Calculated properties

WMoS3Se (space group P3m1) was studied in PBE+D3(BJ), where its a-axis lattice constant equals 3.182 angstrom, its c equals 12.25 angstrom, its crystal density equals 7.030 g/cm³, its average distance from each atom to its closest neighbor equals 2.426 angstrom, its distance from sulfur to the closest atom in its first coordination shell equals 2.406 angstrom and its d_max from S to its first coordination shell equals 2.407 angstrom.
Within DFT (r2SCAN), ordered In0.5Al0.5O (space group No. 166) is found to have a mean atomic volume of 11.5 Å³ per atom.
Within DFT (r2SCAN), CsTlCl3 (space group No. 225) (uniaxial [111] strain of -2%) is found to have a mean atomic volume of 34.8 Å³ per atom.
Within PET-MAD-S 1.6 (machine-learned potential), ordered Sn0.5Ge0.5P (space group No. 122) is found to have a formation enthalpy of 0.17 eV/atom.
Within AM05, Ag3Cu3Sn2 (space group No. 25) is found to have a D(E) averaged from about 0.2 eV below to about 0.2 eV above E_F of 0.272 states/eV per atom.
Within MACE-MPA-0 (machine-learned potential), K2MgPbO4 (space group No. 216) is found to have a formation enthalpy of -1.49 eV/atom.
Within r2SCAN+rVV10, WCoNi2 (space group No. 47) (remark: not the ground state) is found to have a magnetization M of 0.00 μB/atom.
Within PBE+D3, ordered AlP0.5Sb0.5 (space group No. 160) (at 1 GPa) is found to have a mean atomic volume of 24.4 Å³ per atom.
BaLi2Se2 (space group I4/mmm) was studied in DFT-PBEsol, where its directionally averaged hole effective mass (harmonic mean) equals 0.557 m_0.
Within PBE+U, LuGdRu2C4 (space group No. 51) is found to have a magnetization M of 0.88 μB/atom.
Within PBE0@PBE, ZrSi2O6 (space group No. 21) (biaxially strained by +4.5% in the (001) plane, cell otherwise fixed) is found to have a theoretical smallest direct gap of 7.390 eV.
Experiment gives unstrained Li2GeTeO6 (R3) a band gap of 4.65 eV (powder, diffuse reflectance). Li2GeTeO6 (space group R3) (-1.5% biaxial strain in the (11-20) plane) was studied in GW (G0W0@PBE), where its theoretical bandgap equals 3.67 eV.